First-principles data

As measured, ZnO (phase not stated) at ambient pressure has a band gap of 3.2 eV (near room temperature). When body-centered tetragonal zinc monoxide (at p = 4.5 GPa) is calculated with LDA, the calculated band gap is 1.14 eV. We ran PW91 on ZrAl2MgO6 in Imm2 and found that its calculated band gap is 3.62 eV. Experiment gives unstrained LaAlO3 (R-3c) a band gap of 5.6 eV (single crystal, optical measurement). We ran GW (G0W0 from PBE) on cubic perovskite lanthanum aluminium oxide (-3% uniaxial strain parallel to [110]) and found that its calculated band gap is 4.47 eV. We ran PBE+D3(BJ) on Sn3As4 in P6_3/m and found that its calculated band gap is 0.00 eV. We ran HSE06@PBE on Ba3AsPO8 in R3m (+4.5% uniaxial strain along [0001]) and found that its calculated band gap is 6.24 eV. When BeZnSe2 in P3m1 (+3% shear strain between [0001] and [11-20]) is calculated with PBEsol, the calculated band gap is 1.98 eV. We ran WC on Hf2SrBaO6 in P4/mmm and found that its calculated band gap is 3.63 eV. As measured, GaAs (F-43m) has a band gap of 1.43 eV (bulk). We ran HSE06 on wurtzite gallium monoarsenide and found that its calculated band gap is 1.13 eV. Experimentally, NiF2 (P42/mnm) has a band gap of 9.0 eV. We ran optB86b-vdW on rutile nickelous fluoride in P4_2/mnm and found that its calculated band gap is 1.22 eV. When Ca3SnI8 in P3m1 is calculated with r2SCAN, the calculated band gap is 2.41 eV. When a sheet of ZrS2 (+0.75% biaxial strain in its plane) is calculated with LDA, the calculated band gap is 1.05 eV. When In3Ga2AlSb6 in C222 is calculated with PBE, the calculated band gap is 0.00 eV.